[HSE06] full-Heusler Co2MnSb: magnetic moment per atom = 1.51 μB per atom
[PET-OMat-S (machine-learned potential)] Ti5MoSb2 in P-4m2: wavenumber of the lowest-lying optical phonon at the Brillouin zone centre (negative if imaginary) = 97.62 cm⁻¹
[LDA] SiH3I in Pmn2_1: volume per atom = 16.2 Å³/atom [lab value: SiH3I (P21/c): volume = 19.59 Å³/atom (diffraction)]
[HSE06] MgSc2Ru in P4/mmm, on the lattice of MgSc2Zr: calculated electronic band gap = 0.00 eV
[r2SCANh] ordered AlP0.5As0.5 in P-4m2, -2.4% uniaxial strain along [001]: calculated direct band gap = 2.087 eV
[WC] Ag2Cu in P4/nmm: wavenumber of the lowest-lying optical phonon at the Brillouin zone centre (negative if imaginary) = 73.94 cm⁻¹
[r2SCAN+rVV10] ScPt2Ag in P4/mmm: calculated electronic band gap = 0.00 eV
[PBEsol] Y6In3PN2 in C2/m: elastic-constant Debye temperature T_D = 317.5 K
[OFR2] aluminum diboride in P6/mmm, +0.5% uniaxial strain along [0001]: calculated electronic band gap = 0.00 eV
[PET-OMAD-S (machine-learned potential)] strontium thioaluminate in I422: elastic modulus C44 = 22.80 GPa, Poisson's ratio (Voigt–Reuss–Hill average) = 0.253, speed of sound (longitudinal, polycrystalline) = 5.003 km/s, polycrystalline shear wave velocity = 2.879 km/s, elastic-constant Debye temperature T_D = 335.7 K
[HSE06] cubic CaZrF6 in Fm-3m, +2.4% biaxial strain in the (001) plane, other dimensions held: calculated electronic band gap = 9.08 eV
[LDA] RbPdO6Br in P312, on the lattice of CsPdO6Br (remark: without LO-TO splitting): top zone-centre optical mode = 663 cm⁻¹
[OFR2] Pb2MgS2Se in P-3m1: calculated direct band gap = 0.975 eV
[rVV10] TiWSSe3 in P3m1 (remark: without LO-TO splitting): top zone-centre optical mode = 361 cm⁻¹
[PBEsol] ordered In0.4Ga0.2Al0.4As in R3m: Voigt–Reuss–Hill shear modulus = 33.67 GPa, isotropic Young's modulus in the Voigt–Reuss–Hill (VRH) scheme = 85.90 GPa, elastic modulus C11 = 113.9 GPa, elastic modulus C12 = 40.70 GPa, elastic modulus C13 = 34.84 GPa
[PBEsol] LaRhCo2 in R-3m: elastic modulus C12 = 114.3 GPa, elastic modulus C13 = 44.89 GPa, elastic modulus C33 = 164.4 GPa, elastic modulus C44 = 16.79 GPa, largest local spin magnetic moment μ_spin = 0.921 μ_B, Poisson's ratio (Voigt–Reuss–Hill average) = 0.336
[r2SCAN+D3(BJ)-ATM] Cs2Na2TiTe4 in C222: ΔH_f = -1.13 eV/atom
[r2SCAN] K2ScCl5 in P4/mmm (remark: doubtful): directionally averaged hole effective mass (harmonic mean) = 1.501 m0
[r2SCAN] NbPtGa in F-43m, -1% uniaxial strain along [001]: calculated electronic band gap = 0.68 eV
[PBEsol] CuNi2AuN in P4/mmm: volume per atom = 11.0 Å³/atom
[r2SCAN] SrAlSi in I4_1md: basal-plane resistivity due to electron-phonon scattering at room temperature = 66.34 uOhm cm, c-axis resistivity due to electron-phonon scattering at room temperature = 80.10 uOhm cm, EPC constant λ = 0.822, mean free path of electrons at room temperature = 3.057 nm
[evGW0@PBEsol] K3Ta2PO9 in P-3m1: calculated electronic band gap = 4.24 eV
[r2SCAN] Na3Ba3AsSb2 in P-62m: calculated electronic band gap = 1.10 eV
[OFR2] Ti4Pd in I4/mmm: volume per atom = 16.2 Å³/atom